Calculated properties

LiCaSb (Pnma) | DD-RSH-CAM with spin-orbit coupling | calculated E_gap: 1.11 eV
VOF (Pmn21) | r2SCAN+U | formation energy from the elements: -2.85 eV atom⁻¹
olivine-type LiMgPO₄ | DFT-r2SCAN | formation energy from the elements: -2.77 eV atom⁻¹
PdSeBr₂ (P-1, #2) | r2SCAN+rVV10 | density ρ: 5.64 g/cc | formation energy ΔEcp relative to the most competing phases: 8 meV per atom | cohesive energy: 2.87 eV atom⁻¹
rocksalt YP (Fm-3m, #225) | DFT-r2SCAN | density ρ: 4.34 g/cc | formation energy ΔEcp relative to the most competing phases: -270 meV per atom | cohesive energy: 5.62 eV atom⁻¹ | DOS at EF: 0.07 per eV per atom; vs expt.: density = 4.32 g/cm³ (X-ray), cohesive energy = 1051 kJ/mol, or 5.446 eV per atom (heats of formation)
KH2PO4 (Fdd2) | DFT-r2SCAN (remark: without LO-TO splitting) | maximum zone-center phonon frequency (no LO-TO splitting): 2616 1/cm
2H-MoSe₂ | r2SCAN+D4 | electron effective mass for density of states calculations: 3.35 m_0 | smallest splitting between the lowest and next conduction bands near the conduction band minimum: 0.00 eV | m*e along the lightest axis: 0.54 m_0 | effective electron mass mn* in the direction of largest mass: 43.51 m_0 | interband spacing to the next-higher band at the electron band edge: 0.00 eV | m*_DOS,h: 1.19 m_0; vs expt.: MoSe2 (1H monolayer, P63/mmc): electron mass = 0.8 m_e (monolayer, temperature dependence of Shubnikov-de Haas oscillation amplitude)
CaZnAsH (P4/nmm) | DFT-r2SCAN | formation energy from the elements: -0.75 eV atom⁻¹
ZnSb2O6 (P42/mnm) | DFT-HSE06 | calculated E_gap: 2.85 eV; vs expt.: band gap = 3.31 eV (single crystal, 295 K, UV-vis absorption edge)
CsZnAs (P6₃/mmc, #194) | DFT-HSE06 | calculated direct gap Eg^dir: 1.15 eV
InHf₂N₃ (R-3m, #166) | r2SCAN+rVV10 | volume: 14.1 Å³ per atom
ScZrGaN (P6₃mc, #186) | PBEsol, fully quasi-harmonic | mean linear thermal expansion coefficient at room temperature (full QHA, PBEsol): 7.9 ppm/K